We ran r²SCAN on ordered Pt₄Sn₀.₅Ge₀.₅ (C2/m) and found that its density of electronic states g(E) within roughly 0.2 eV on either side of the Fermi level is 0.469 states/eV per atom.

We ran GGA-PBEsol on Cd4SnS5 (I4/mmm) and found that its volume per atom is 20.4 Å^3/atom.

We ran r²SCAN on CaLaAuNi (Amm2) (on the lattice of CaLaIrNi) and found that its density of electronic states g(E) within roughly 0.2 eV on either side of the Fermi level is 0.712 states/eV per atom and its average band velocity magnitude at EF is 3.685 10⁵ m/s.

When Ti₂Pt₂GeSn (R3m) is calculated with r2SCAN+D3(BJ)-ATM, the volume per atom is 18.5 Å^3/atom.

We ran SOGGA on Ni₅Mn (Cmmm) (sheared by +3.38% between the [100] and [010] axes) and found that its theoretical band-gap energy is 0.00 eV.

When CdS (I4/m) is calculated with r²SCAN, the volume per atom is 30.3 Å^3/atom. Measurements on CdS (F-43m) find a volume of 24.81 Å³/atom (diffraction).

When ZrPd2Cu (I4/mmm) is calculated with GGA-PBEsol, the C13 is 142.8 GPa, the C33 is 266.5 GPa, the C44 is 82.43 GPa, the Drude ħω_p (rms average over x, y and z) is 4.582 eV, the ab-plane unscreened plasma frequency is 4.604 eV and the unscreened plasma frequency along c is 4.537 eV.

When PbGe₄ (R3m) is calculated with HSE (remark: doubtful: it includes the strain energy of another functional's geometry), the ΔHf is 0.17 eV atom⁻¹.

We ran TPSS on ordered Sn₀.₂₅Si₀.₂₅Ge₀.₅ (Pmm2) and found that its theoretical band-gap energy is 0.00 eV.

We ran LDA (VWN) on 4Hb-TaS₂ and found that its density of electronic states g(E) within roughly 0.4 eV on either side of the Fermi level is 0.528 states/eV per atom.

We ran r2SCAN+D3(BJ) on TeSe₂ (C2) (8 GPa) and found that its theoretical band-gap energy is 0.00 eV.

When KTe (Pbam) (under biaxial strain of -2.4% in the (001) plane) is calculated with r²SCAN, the elastic strain energy is 4.637 meV per atom and the mean biaxial stress (tension positive) is -0.892 GPa.

When Ag₃PO₄ (P-3m1) (uniaxial strain ε = -0.5% along [11-20]) is calculated with HSE (remark: without LO-TO splitting), the maximum zone-center phonon frequency (no LO-TO splitting) is 1029 cm^-1.

When CrTiC₂ (R3m) (with the lattice vectors of TiMoC₂) is calculated with WC, the density of electronic states g(E) within roughly 0.2 eV on either side of the Fermi level is 0.111 states/eV per atom.

When ReV₂ (P-3m1) is calculated with GGA-PBEsol (remark: without LO-TO splitting), the maximum zone-center phonon frequency (no LO-TO splitting) is 306 cm^-1.

We ran LDA on AlCsTe₂ (C2/c) (remark: doubtful: it includes the strain energy of another functional's geometry) and found that its ΔHf is -0.80 eV atom⁻¹.